First-principles data

r²SCAN gives La$_3$PtAg (P-1, triclinic) a volume of 29.3 Å³/atom.
r²SCAN gives D022 VNi$_3$ (I4/mmm, tetragonal) a volume of 10.8 Å³/atom. Measurements on it find a volume of 11.14 Å³/atom (diffraction).